Simulation summary

Formula & Space group & Functional & Band gap at 300 K in r2SCAN [eV] & measured \\
\hline
MgHgS₂ & No. 156 & DFT (r2SCAN) & 1.00 & - \\
orthorhombic MgSiN2 & Pna21 & DFT (r2SCAN) & 4.17 & band gap 5.6 eV (wurtzite-type superstructure, orthorhombic, powder, X-ray absorption and emission spectroscopy) \\
Cu₂ZnSnS₄ & No. 31 & DFT (r2SCAN) & 0.29 & - \\